Calculated properties

Calculations on orthorhombic K2MnS2 in Ibam with GGA-PBEsol yield an a-axis length of 6.787 Å, a lattice parameter b of 12.51 Å and a cell parameter along the c axis of 6.174 Å. When K2MnS2 (Ibam) is measured, a = 6.932, b = 12.636, c = 6.179 Å (diffraction, on the paper's own axes).